Computed values

formula & symmetry & case & method & remark & result & expt. \\
\hline
Al1 In1 Sb2 & P-4m2 & -1.6% (001) biaxial strain & HSE & - & calculated band gap 1.2 eV & - \\
Ag2 Hg1 Se3 Si1 Te1 & Cm & -0.75% (001) biaxial strain & r²SCAN & - & lowest optical phonon at the zone centre (negative if imaginary) 12.33 cm⁻¹ & - \\
gallium(III) nitride & - & -1.2% strain applied along the [1-100] axis & GGA-PBEsol & without LO-TO splitting & highest zone-center phonon 681 cm⁻¹ & unstrained GaN (P63mc): highest zone-centre phonon 692 cm⁻¹ (300 K, inelastic x-ray scattering) \\
Ga2 Na2 O1 Se3 & C2 & - & r2SCAN+D4 & - & volume 22 Å³ per atom & - \\